| compound | symmetry | case | experiment | functional | remark | calculated minimum direct energy gap [eV] |
|---|---|---|---|---|---|---|
| lead hafnium oxide (PbHfO$_{3}$) | R-3, #148 | - | PbHfO3 (perovskite, Pbam): band gap = 3.4 eV (optical measurement) | evGW0@r2SCAN | - | 5.010 |
| BiAuTe | C2/c, #15 | +1.6% biaxial strain in the (001) plane | - | r2SCAN+D3(BJ)-ATM | doubtful: the gap is so narrow that the bands may be crossed or inverted | 0.634 |